| Crystal | Symmetry | System | experiment | Method | Remark | Formation energy [eV atom⁻¹] |
|---|---|---|---|---|---|---|
| Al<sub>4</sub>In<sub>2</sub>YGd | P4/mmm, tetragonal | (2,2) superlattice | - | HSE06 | - | -0.43 |
| C15 V<sub>2</sub>Zr | Fd-3m, cubic | - | - | PET-MAD-S 1.6 (machine-learned potential) | - | 0.05 |
| Al<sub>2</sub>Pt<sub>2</sub>LaAg | P-3m1, trigonal | - | - | RPA@r²SCAN | - | -0.87 |
| Sc2AgMg | Cmcm | - | - | AM05 | doubtful: it includes the strain energy of another functional's geometry | -0.14 |
| VHfSe<sub>2</sub>S<sub>2</sub> | P-3m1, trigonal | (2,2) superlattice | - | LDA | doubtful: it includes the strain energy of another functional's geometry | -1.02 |
| Ni2AsSe2 | - | sheet | - | vdW-DF | doubtful: it includes the strain energy of another functional's geometry | -0.05 |
| SrAuAs | P63/mmc | - | - | PBEsol | - | -0.93 |
| Cu<sub>2</sub>BaO<sub>2</sub> | I4<sub>1</sub>/amd, tetragonal | - | - | r2SCAN | - | -1.52 |
| Ir<sub>5</sub>Pd<sub>5</sub>Ta<sub>2</sub> | P2/c, monoclinic | (2,2) superlattice | - | HSE06 | - | -0.43 |
| GeS<sub>2</sub> | I-42d, tetragonal | - | GeS2 (P21/c): formation enthalpy -125 kJ/mol (at 298 K, by fluorine bomb calorimetry) | optB88-vdW | doubtful: it relaxed to a cell whose proportions differ from the given one's by over 8% | -0.46 |
| Ni<sub>2</sub>Rh<sub>4</sub>Sc<sub>2</sub>BC | P4/mmm, tetragonal | (1,1) superlattice | - | r2SCAN | - | -0.60 |
| CdMnCs<sub>2</sub>Br<sub>6</sub> | P-6m2, hexagonal | (2,2) superlattice | - | r2SCAN | not the ground state | -1.67 |
| SnPb<sub>3</sub>S<sub>2</sub>Te<sub>2</sub> | Cm, monoclinic | - | - | WC | doubtful: it includes the strain energy of another functional's geometry | -0.39 |
| PtNbSe<sub>3</sub>Te | P3m1, trigonal | - | - | HSE06+D3(BJ) | doubtful: it includes the strain energy of another functional's geometry | -0.54 |
| zircon-type CrYO<sub>4</sub> | - | - | - | r2SCAN | - | -2.82 |
| GaCr<sub>2</sub> | I4/mmm, tetragonal | - | - | r2SCAN | - | 0.13 |
| ZnMnZr<sub>2</sub> | P4/mmm, tetragonal | - | - | AM05 | - | -0.20 |
| AuAgK<sub>2</sub>Rb<sub>2</sub>P<sub>2</sub> | C2, monoclinic | (1,1) superlattice | - | PBEsol+D3(BJ) | doubtful: it includes the strain energy of another functional's geometry | -0.38 |
| BiAgPdBaSb | Pma2, orthorhombic | (2,2) superlattice | - | PET-MAD-S 1.6 (machine-learned potential) | - | -0.69 |
| Al<sub>2</sub>Ti<sub>2</sub>PtRh<sub>2</sub> | R3m, rhombohedral | (1,1) superlattice | - | PBEsol | - | -0.90 |
| PtV<sub>2</sub>Nb<sub>2</sub> | P2/c, monoclinic | (2,2) superlattice | - | PBEsol | - | -0.19 |
| Ir2SnGe | P-3m1 | 4 + 4 superlattice | - | r2SCAN | - | -0.24 |
| Cu<sub>2</sub>NaKTeSe | P-3m1, trigonal | (2,2) superlattice | - | PBEsol | - | -0.55 |
| SnTiSe<sub>2</sub>S<sub>2</sub> | P2/m, monoclinic | (2,2) superlattice | - | HSE06+D3(BJ) | doubtful: it includes the strain energy of another functional's geometry | -0.88 |
| Sn<sub>2</sub>Hf<sub>2</sub>S<sub>2</sub>Se<sub>5</sub>Te | P3m1, trigonal | (4,4) superlattice | - | r²SCAN-L | doubtful: it includes the strain energy of another functional's geometry | -0.92 |
| ZrSnSe2S2 | P-4 | 2 + 2 superlattice | - | PBEsol | - | -0.65 |
| CrAs<sub>2</sub> | P6<sub>3</sub>/mmc, hexagonal | - | - | LDA | - | -0.05 |
| Al<sub>4</sub>IrCu | P4/mmm, tetragonal | (1,1) superlattice | - | LDA | - | -0.42 |
| SnPb<sub>5</sub>Se<sub>6</sub> | P4/mmm, tetragonal | - | - | PBEsol | - | -0.52 |
| Ba2CuAgSb2 | P-6m2 | 1 + 1 superlattice | - | r2SCAN | - | -0.87 |
| NiAs-type AlP | P6<sub>3</sub>/mmc, hexagonal | - | AlP (F-43m): formation enthalpy -166.5 kJ/mol (single crystal, 298 K) | OFR2 | - | -0.41 |
| RhTi<sub>2</sub> | C2/m, monoclinic | - | - | r²SCAN+SOC | doubtful: it includes the strain energy of another functional's geometry | -0.54 |